DFT results

formula  symmetry  case  functional  volume [Å³/atom]  measured
intermetallic TiW  Cmmm, No. 65  -  PET-MAD-S 1.6 (machine-learned potential)  16.1  -
Ge2 P4 Si1  P2₁/m, No. 11  -  PET-MAD-S 1.6 (machine-learned potential)  23.0  -
zirconium niobium molybdenum nitride (ZrNb₂MoN₄)  P3̄m1, No. 164  (112̄0) in-plane biaxial strain of -2%  PET-OMAD-S (machine-learned potential)  10.5  -
ordered InSb₀.₇₅P₀.₂₅  P4̄3m, No. 215  +1.5% strain applied along the [110] axis  PBEsol  32.7  -
B3 Ga2 In1 N6  P3m1, No. 156  at 3 gigapascals  PBE  9.3  -
N1 S1 W4  I4̄m2, No. 119  -  PBEsol  13.6  -
aluminum antimonide (AlSb)  -  (001) in-plane biaxial strain of -1.5%  SevenNet-l3i5+D3(BJ) (machine-learned potential)  28.9  unstrained AlSb (F-43m): volume = 28.86 Å³/atom (diffraction)
Sn4Ge5C  R3m  -  PBEsol  25.3  -
intermetallic ScTaMn₄  P6̄m2, No. 187  -  PET-OMat-S (machine-learned potential)  13.4  -
Ge3Sb4  P63/m  -  PET-OMat-S (machine-learned potential)  34.1  -
defect stannite ZnIn₂Se₄  -  -  PBE  28.5  ZnIn2Se4 (I-4): volume = 26.60 Å³/atom (diffraction)
NbMoAs2  Pmm2  -  PBEsol  16.5  -
NbTi3C2Si2  Pmm2  +0.5% biaxial strain in the (010) plane  optB88-vdW  14.2  -
ordered AlP₀.₅As₀.₅  R3m, No. 160  -  WC  21.7  -
wurtzite SiGe  P63mc  -  LDA  20.8  -
Cu2Sb-type MnAlGe  P4/nmm  -3% uniaxial strain along [001]  PBEsol  14.2  unstrained MnAlGe (P4/nmm): volume = 15.15 Å³/atom (diffraction)